With r2SCAN+rVV10, we obtain for monoclinic C<sub>8</sub>H<sub>14</sub>Cl<sub>2</sub>Cu<sub>2</sub>N<sub>4</sub>S<sub>2</sub> in P2<sub>1</sub>/c, No. 14 a volume of 11.2 Å³/atom. Measurements on C8H14Cl2Cu2N4S2 (P21/c) find a volume of 11.77 Å³/atom (296 K, diffraction).
With DFT (r2SCAN), we obtain for tetragonal AlMgSi in P4/nmm, No. 129 a volume of 17.9 Å³/atom.
With DFT (r2SCAN), we obtain for TbRuAsO in P4/nmm a volume of 16.4 Å³/atom. When it is measured, the volume is 16.35 Å³/atom (295 K, diffraction).
Calculations on W3Mo in R-3m with DFT (r2SCAN) yield a volume of 15.8 Å³/atom.